First-principles data

## Fe6Cu3PdIr2 (space group P4/mmm)
r²SCAN results
total magnetic moment per atom: 1.6 Bohr magnetons per atom

## Co4AgRu5 (space group P4/mmm)
GGA-PBEsol results
cell parameter a: 2.593 Å
c: 18.47 Å
mass per unit volume: 11.35 g cm⁻³
mean NN distance: 2.525 Å
shortest Ag–neighbor distance in the first coordination shell: 2.593 Å
distance from silver to the furthest atom in its first coordination sphere: 2.871 Å

## Ta4FeZn (space group P4/mmm)
DFT-LDA results
DOS within ~0.2 eV of EF: 0.955 states/eV per atom

## LiLa2RuO6 (space group P21/c), (001) plane strained biaxially by -1.2%
r²SCAN results
largest atomic spin magnetic moment: 2.009 Bohr magnetons
median optical transition energy E_med: 6.698 eV
energy relative to the unstrained structure: 2.384 meV per atom
average of the two in-plane principal stresses (tension taken as positive): -2.331 GPa
experiment: unstrained LiLa2RuO6 (P21/c): ordered moment 2.2 μB (powder, for Ru, neutron diffraction)

## Cs4Rb2SbP (space group P-6m2), lattice parameters set to Cs4K2SbP values
GGA-PBEsol results
remark: doubtful: the gap is so narrow that the bands may be crossed or inverted
calculated lowest direct bandgap: 0.388 eV

## AlSBr (space group R3m)
MS0 results
calculated band gap Eg: 3.1 eV

## Co2Ni2AlSn (space group Pmc21)
PET-OMat-S (machine-learned potential) results
formation enthalpy: -0.2 eV/atom

## PbNbO3 (space group Pm-3m)
DFT-LDA results
remark: doubtful: it includes the strain energy of another functional's geometry
formation enthalpy: -2.3 eV/atom

## indium(I) selenide (In2Se) (space group P63/mmc), P = 4 GPa
BEEF-vdW results
DOS within ~0.2 eV of EF: 0.386 states/eV per atom

## PdNi6Ge4 (space group P3m1)
r²SCAN-L results
remark: doubtful: it includes the strain energy of another functional's geometry
formation enthalpy: -0.1 eV/atom

## NiAg3 (space group P63/mmc)
SevenNet-l3i5 (machine-learned potential) results
lowest zone-center optical phonon frequency (negative if imaginary): 70.13 1/cm

## Ta9Ir (space group C2/m), +2% uniaxial strain along [010]
SevenNet-l3i5 (machine-learned potential) results
energy relative to the unstrained structure: 1.995 meV per atom
uniaxial tensile stress (negative in compression): 1.763 GPa

## LaF3 (space group P63/mmc), +2% uniaxial strain along [0001], other dimensions held
GW (G₀W₀@PBEsol) results
calculated lowest direct bandgap: 10.90 eV
median optical transition energy E_med: 16.34 eV
experiment: unstrained LaF3 (P-3c1): optical gap 10.1 eV (295 K, synchrotron VUV absorption edge)

## Mo2RuNiSi2 (space group Ima2)
r²SCAN results
DOS within ~0.4 eV of EF: 0.857 states/eV per atom
relative energy E_rel (reference: R3m ordering): 5.957 meV per atom

## BaZn2Si (space group P63/mmc)
r²SCAN results
DOS within ~0.2 eV of EF: 0.511 states/eV per atom
modulus of rigidity (Hill average): 20.90 GPa
Hill Young's modulus EH: 54.77 GPa
relative energy vs. the R3m polymorph: 24.46 meV per atom
Poisson's ratio (Hill): 0.310
vL (polycrystal): 3.815 km/s

## Ti2FePt (space group P4/mmm)
RPA@PBEsol results
remark: doubtful: it includes the strain energy of another functional's geometry
formation enthalpy: -0.6 eV/atom

## CrBiSe2 (space group R-3m)
r²SCAN results
volume: 25 Å³/atom

## Mg3Lu4Ga (space group P4/mmm)
r²SCAN results
volume: 24 Å³/atom

## Ti2SbBi (space group R-3m)
r²SCAN results
DOS within ~0.2 eV of EF: 0.877 states/eV per atom
avg. Fermi velocity vF: 2.378 10⁵ m/s
modulus of rigidity (Hill average): 40.96 GPa
Hill Young's modulus EH: 106.2 GPa
stiffness matrix element C11: 135.7 GPa
stiffness matrix element C12: 54.20 GPa

## zincblende gallium antimonide
r²SCAN results
remark: doubtful
calculated band gap Eg: 0.4 eV
experiment: band gap 0.7 eV (sphalerite)

## AgLiIn2Te4 (space group Aem2)
GGA-PBEsol results
relative energy E_rel (reference: I-4 ordering): 30.21 meV per atom

## BaCo2Si (space group P63/mmc)
MACE-MPA-0 (machine-learned potential) results
bulk elastic modulus: 86 GPa

## NbMoTi6 (space group P4/mmm)
r²SCAN results
remark: doubtful: the cell is unstable against strain in DFT
modulus of rigidity (Hill average): 19.00 GPa
Hill Young's modulus EH: 54.47 GPa
stiffness matrix element C11: 145.7 GPa
stiffness matrix element C12: 142.9 GPa
stiffness matrix element C13: 109.5 GPa
stiffness matrix element C33: 212.1 GPa

## Sb2AlP2As (space group I4/mmm)
r²SCAN results
formation enthalpy: 0.0 eV/atom

## NbMn8Fe3 (space group P3m1)
r²SCAN results
remark: doubtful: it relaxed to a cell whose proportions differ from the given one's by over 8%
vt (polycrystal): 3.330 km/s
θD from elastic constants: 453.1 K

## CoNi (space group R-3m)
MS1 results
DOS within ~0.2 eV of EF: 0.988 states/eV per atom
avg. Fermi velocity vF: 3.876 10⁵ m/s
near-EF spin polarization: -71.04 %
largest atomic spin magnetic moment: 1.841 Bohr magnetons
relative energy vs. the P4/mmm polymorph: 67.95 meV per atom
experiment: CoNi (alloy, Fm-3m): ordered moment 1.8 μB (for Co, neutron diffuse scattering)

## quaternary Heusler CrFeCoGe (space group F-43m), (001) plane strained biaxially by -1.6%
r²SCAN+rVV10 results
total magnetic moment per atom: 0.8 Bohr magnetons per atom
experiment: unstrained CrFeCoGe (F-43m): saturation moment per atom 0.7625 μB (polycrystal, 1.8 K, VSM)

## Zr2CoRuSi2 (space group C2/m)
GGA-PBEsol results
bulk elastic modulus: 193 GPa

## Sr2GeS3 (space group C2/c)
HSE03 results
calculated band gap Eg: 2.9 eV

## MnFe4Al3 (space group P4/mmm), uniaxial strain ε = +2% along [001]
DFT-LDA results
remark: doubtful
total magnetic moment per atom: 0.1 Bohr magnetons per atom

## LaMnSb2 (space group P4/nmm)
PET-OMat-S (machine-learned potential) results
modulus of rigidity (Hill average): 33.89 GPa
Hill Young's modulus EH: 81.97 GPa
Poisson's ratio (Hill): 0.209
vL (polycrystal): 3.640 km/s
vt (polycrystal): 2.207 km/s
θD from elastic constants: 244.8 K

## tellurobismuthite (bismuth telluride), +2.4% strain along the [0001] axis, no transverse cell relaxation
r²SCAN results
electron effective mass m*: 0.13 m_0
experiment: unstrained Bi2Te3 (tetradymite, R-3m): electron mass 0.58 m_e (density-of-states)